Computed values

In experiments on SnP2S6 (R3), a = 5.999, c = 19.424 Å (layered rhombohedral R3, hexagonal setting). With DFT (PBE), we obtain for SnP2S6 (No. 146) a unit-cell edge length a of 6.142 Å and a unit cell dimension c of 22.475 Å. Calculations on beta-potassium hexafluoroaluminate with HSE06 hybrid DFT yield a unit-cell edge length a of 13.400 Å and a unit cell dimension c of 8.635 Å. In experiments on Cs3Sb2I9 (P-3m1), a = 8.435, c = 10.39 Å (diffraction). Calculations on layered cesium antimony iodide with r²SCAN+D4 yield a unit-cell edge length a of 8.469 Å and a unit cell dimension c of 10.443 Å. As measured, MnTiO3 (R-3) has a = 5.155, c = 14.18 Å (pyrophanite, ilmenite type, 298 K, X-ray diffraction). With rVV10, we obtain for pyrophanite (MnTiO3) (R-3) a unit-cell edge length a of 5.155 Å and a unit cell dimension c of 14.321 Å. Experiment gives CsSbS2 (P21/c) a = 7.715, c = 7.059 Å (structure determination, on the paper's own axes). Calculations on CsSbS2 (No. 14) with SCAN yield a unit-cell edge length a of 7.776 Å, a cell parameter along the b axis of 9.813 Å, a unit cell dimension c of 7.116 Å and an interaxial angle β of 101.41 °. In the lab, YNi2B2C (I4/mmm) shows a = 3.526 Å (298 K). With DFT-LDA, we obtain for YNi2B2C (yttrium nickel borocarbide) (No. 139) a unit-cell edge length a of 3.474 Å and a unit cell dimension c of 10.211 Å. In experiments on Sr2InNbO6 (P21/c), a = 5.733, b = 5.748 Å (X-ray powder diffraction, on the paper's own axes). With HSE06+D3, we obtain for double perovskite Sr2InNbO6 (No. 14) a unit-cell edge length a of 5.671 Å, a cell parameter along the b axis of 5.710 Å, a unit cell dimension c of 9.840 Å and an interaxial angle β of 125.27 °. Calculations on K2Mo2O7 (potassium dimolybdate) (No. 2) with PBE+D3 yield a unit-cell edge length a of 6.967 Å, a cell parameter along the b axis of 7.274 Å, a unit cell dimension c of 7.595 Å, an interaxial angle alpha of 81.96 °, an interaxial angle β of 69.06 ° and a γ of 85.91 °. In the lab, TbB2 (P6/mmm) shows a = 3.296, c = 3.889 Å (diffraction). Calculations on TbB2 (terbium diboride) (No. 191) with r²SCANh yield a unit-cell edge length a of 3.301 Å and a unit cell dimension c of 3.895 Å. In the lab, ZnGeAs2 (I-42d) shows a = 5.672, c = 11.153 Å (chalcopyrite, 298 K). Calculations on chalcopyrite zinc germanium arsenide with AM05 yield a unit-cell edge length a of 5.664 Å and a unit cell dimension c of 11.196 Å. Experiment gives TiAl (tetragonal P4/mmm) a = 2.826, c = 4.074 Å (phase in multiphase Dy-doped Ti-Al alloy, XRD Rietveld refinement). With rVV10, we obtain for L10 titanium aluminide a unit-cell edge length a of 2.822 Å and a unit cell dimension c of 4.066 Å. Experiment gives MoF5 (C2/m) a = 9.65, b = 14.245, c = 5.31 Å (293 K, powder XRD, on the paper's own axes). With PBE+D3, we obtain for MoF5 (C2/m) (remark: D3 may have made this false) a unit-cell edge length a of 9.707 Å, a cell parameter along the b axis of 14.393 Å, a unit cell dimension c of 5.279 Å and an interaxial angle β of 94.79 °. Measurements on GdPd (Cmcm) find a = 3.736, b = 10.55, c = 4.548 Å (diffraction, on the paper's own axes). Calculations on GdPd (No. 63) with BEEF-vdW yield a unit-cell edge length a of 3.816 Å, a cell parameter along the b axis of 10.879 Å and a unit cell dimension c of 4.602 Å. Measurements on Tl (P63/mmc) find a = 3.46, c = 5.53 Å (hexagonal). Calculations on Tl (P63/mmc) with revPBE yield a unit-cell edge length a of 3.655 Å and a unit cell dimension c of 5.704 Å. In experiments on RbAuI3 (C2/m), a = 13.447, b = 7.873, c = 8.767 Å (single crystal, 200 K, single-crystal X-ray diffraction, on the paper's own axes). With revPBE, we obtain for RbAuI3 (No. 12) (remark: it relaxed far from the starting structure) a unit-cell edge length a of 13.555 Å, a cell parameter along the b axis of 8.427 Å, a unit cell dimension c of 10.068 Å and an interaxial angle β of 108.62 °. In the lab, FeSi2 (Cmce) shows a = 9.879, b = 7.799, c = 7.839 Å (on the paper's own axes). Calculations on FeSi2 (Cmce) with DFT-LDA yield a unit-cell edge length a of 9.725 Å, a cell parameter along the b axis of 7.650 Å and a unit cell dimension c of 7.687 Å.